{"compound": "SnZnSc2O6", "space_group": "P-6m2", "system": "pressure: 2 GPa", "method": "HSE06", "calculated band-gap energy [eV]": 1.6}
{"compound": "Ga4PAs3", "space_group": "R3m", "system": "+1% biaxial strain in the (0001) plane", "method": "PBE", "atomic volume [A^3/atom]": 23}
{"compound": "SiCO4", "space_group": "Cmmm", "method": "LDA", "E_form [eV atom⁻¹]": -1.3}
{"compound": "Be2MgAs2", "space_group": "P-3m1", "method": "LDA", "G_Hill [GPa]": 49.81, "E_Hill [GPa]": 125.0, "C11 [GPa]": 180.9, "C12 [GPa]": 46.06, "C13 [GPa]": 36.13}
{"compound": "Cr2InAgO8", "space_group": "I-4", "method": "PBE", "remark": "doubtful", "directionally averaged hole effective mass (harmonic mean) [mₑ]": 2.389}
{"compound": "InSc3N4", "space_group": "P4/mmm", "method": "PET-MAD-S 1.6 (machine-learned potential)", "remark": "without LO-TO splitting", "highest Γ-point phonon frequency [cm-1]": 623}
{"compound": "face-centered cubic magnesium metal", "method": "PBE", "Debye temperature from elastic constants [K]": 356.5, "experiment": "Mg (P63/mmc): Debye temperature = 330 K (average value)"}
{"compound": "SnSi3O8", "space_group": "C2/m", "system": "-3% [010] uniaxial strain", "method": "PBEsol", "unit-cell edge length a [Å]": 8.659, "b-axis length [Å]": 5.511, "unit cell dimension c [Å]": 4.403, "mass per unit volume [g cm⁻³]": 5.233, "average nearest-neighbor distance ⟨d_NN⟩ [Å]": 1.784, "shortest Si–neighbor distance in the first coordination shell [Å]": 1.746}
{"compound": "Mo3WTe8", "space_group": "P-6m2", "system": "uniaxial [11-20] strain of -3%, laterally clamped", "method": "rVV10", "calculated direct band gap [eV]": 0.973}
{"compound": "Hf2S3Se", "space_group": "P3m1", "method": "mBJ", "calculated band-gap energy [eV]": 1.2}
{"compound": "AlCuSiSe4", "space_group": "I-4", "system": "+3% (001) biaxial strain", "method": "PET-OMat-S (machine-learned potential)", "remark": "without LO-TO splitting", "highest Γ-point phonon frequency [cm-1]": 384}
{"compound": "face-centered cubic metallic lead", "method": "PBEsol+SOC", "D(E) averaged from about 0.2 eV below to about 0.2 eV above E_F [states/eV per atom]": 0.515, "average v_F [10⁵ m/s]": 13.35, "G_Hill [GPa]": 11.18, "E_Hill [GPa]": 31.01, "C11 [GPa]": 53.06, "C12 [GPa]": 42.30, "experiment": "shear modulus = 5.59 GPa (cast), Young's modulus = 16 GPa (thin rod), C11 = 48 GPa (single crystal, 298 K), C12 = 39 GPa (fcc)"}
{"compound": "Cd8SSe7", "space_group": "Pm", "system": "shear strain of +4.5% between the [100] and [010] directions", "method": "MACE-MPA-0 (machine-learned potential)", "E(ε) − E(0) [meV atom⁻¹]": 2.262, "shearing stress (τ) [GPa]": 0.544}
{"compound": "HfSn3O8", "space_group": "Pmmm", "method": "rev-vdW-DF2", "directionally averaged hole effective mass (harmonic mean) [mₑ]": 1.662}
{"compound": "GaFeCd4O7", "space_group": "P6_3/mmc", "method": "PBE+U", "unit-cell edge length a [Å]": 3.443, "unit cell dimension c [Å]": 36.42}
{"compound": "tetragonal FeTe", "space_group": "P4/nmm", "method": "r2SCAN+rVV10", "net spin moment [μB/atom]": 1.3}
{"compound": "SnGeSe4", "space_group": "P-3m1", "system": "uniaxial [0001] strain of +2.4%, laterally clamped", "method": "LDA", "D(E) averaged from about 0.2 eV below to about 0.2 eV above E_F [states/eV per atom]": 0.219, "E(ε) − E(0) [meV atom⁻¹]": 1.118, "stress along the uniaxial loading direction (positive for tension) [GPa]": 0.619}
{"compound": "Sn4Rh2Eu", "space_group": "Cmcm", "method": "PBE+U", "net spin moment [μB/atom]": 1.0}
{"compound": "IrLaGe", "space_group": "I4_1md", "system": "-1.6% [001] uniaxial strain", "method": "PET-OMat-S (machine-learned potential)", "atomic volume [A^3/atom]": 23}
{"compound": "RbAlPBr", "space_group": "Cc", "system": "+0.5% biaxial strain in the (100) plane", "method": "vdW-DF-C09", "calculated band-gap energy [eV]": 2.0}
{"compound": "rutile molybdenum(IV) oxide", "space_group": "P4_2/mnm", "system": "-2% [110] uniaxial strain", "method": "MACE-MPA-0 (machine-learned potential)", "E(ε) − E(0) [meV atom⁻¹]": 4.660, "stress along the uniaxial loading direction (positive for tension) [GPa]": -6.241}
{"compound": "SrPbSn2O6", "space_group": "Pmm2", "method": "PBE+U", "effective mass of electrons [mₑ]": 0.23}
{"compound": "Ga3P2Sb", "space_group": "P3m1", "method": "r2SCAN+rVV10", "remark": "doubtful: it includes the strain energy of another functional's geometry", "E_form [eV atom⁻¹]": -0.3}
{"compound": "1T-TiS2", "space_group": "P-3m1", "system": "-1% biaxial strain in the (0001) plane", "method": "r2SCAN+rVV10", "E(ε) − E(0) [meV atom⁻¹]": 2.652, "average in-plane stress (tensile positive) [GPa]": -1.965}
{"compound": "Al3In3N2Sb4", "space_group": "P3m1", "method": "PBEsol", "mass per unit volume [g cm⁻³]": 5.269, "average nearest-neighbor distance ⟨d_NN⟩ [Å]": 2.394, "unit-cell edge length a [Å]": 4.046, "unit cell dimension c [Å]": 20.90, "mean distance between the antimony site and the 4 closest atoms [Å]": 2.688}
{"compound": "zinc-blende gallium(III) nitride", "method": "HSE06", "calculated direct band gap [eV]": 3.232, "experiment": "band gap = 3.28 eV (zincblende)"}
{"compound": "PtTaSe4", "space_group": "P2/m", "system": "pressure: 2 GPa", "method": "PBE+D3(BJ)", "D(E) averaged from about 0.2 eV below to about 0.2 eV above E_F [states/eV per atom]": 0.576}
{"compound": "VInCd2O6", "space_group": "C2/m", "method": "MACE-MPA-0 (machine-learned potential)", "remark": "without LO-TO splitting", "highest Γ-point phonon frequency [cm-1]": 716}
{"compound": "sodium hexafluoroantimonate(V)", "space_group": "Fm-3m", "method": "MACE-MPA-0 (machine-learned potential)", "atomic volume [A^3/atom]": 20, "experiment": "volume = 17.13 Å³/atom (diffraction)"}
{"compound": "YTi4Cu3O12", "space_group": "Im-3", "system": "+1.6% uniaxial strain along [111]", "method": "PBE", "D(E) averaged from about 0.4 eV below to about 0.4 eV above E_F [states/eV per atom]": 0.200, "maximum local spin moment [Bohr magnetons]": 0.425, "E(ε) − E(0) [meV atom⁻¹]": 1.882, "stress along the uniaxial loading direction (positive for tension) [GPa]": 3.779}
{"compound": "spinel Co2ZnS4", "method": "PET-MAD-S 1.6+D3(BJ) (machine-learned potential)", "atomic volume [A^3/atom]": 15}
{"compound": "CoMnZr12Te4", "space_group": "P-62m", "system": "+3% (0001) biaxial strain", "method": "LDA", "strain perpendicular to the (0001) plane [%]": -2.274}